Computed values

Formula; Symmetry; System; Theory; E_form [eV per atom]; measured
hexagonal AlNbN2; P63/mmc; -; DFT (r2SCAN); -1.40; -
V4Ni12Cu3Ga; P21/m; -; DFT (r2SCAN); -0.18; -
monoclinic ScNb5C6; C2/m; -; DFT (r2SCAN); -0.71; -
orthorhombic Sm2Pt3Ge5; Ibam; -; DFT (r2SCAN); -0.87; -
tetragonal La3Zn22; I41/amd; -; r2SCAN+rVV10; -0.31; formation enthalpy -647.4 kJ/mol (powder, 298 K, solution calorimetry in liquid tin)
monoclinic Mg9Zn2GaSe12; Cm; -; HSEsol; -1.20; -
monoclinic Sr2Bi2O5; P21/m; -; hybrid DFT (HSE06); -1.95; -
Nb4S9; R3m; -; r2SCAN+D4; -1.05; -
orthorhombic TiTa3S6; Cmcm; -; r2SCAN+rVV10; -1.38; -
monoclinic Lu5MgAl5SiO18; Cm; -; DFT (r2SCAN); -3.41; -
monoclinic Ti12V24CuC30; C2/m; ISPIN = 1; DFT (r2SCAN); -0.73; -
tetragonal LiMnSb3O10; P42nm; -; r2SCAN+U; -1.73; -
hexagonal CsSc18Te21; P-62m; -; r2SCAN+rVV10; -1.40; -
trigonal Zr8C7O2; P-3m1; -; DFT (r2SCAN); -1.43; -
orthorhombic SrBi2Se4; Imma; -; r2SCAN+rVV10; -0.94; -
monoclinic ordered Ba4Ga2Hf0.5Ti0.5TeO12; C2/m; -; DFT (r2SCAN); -2.64; -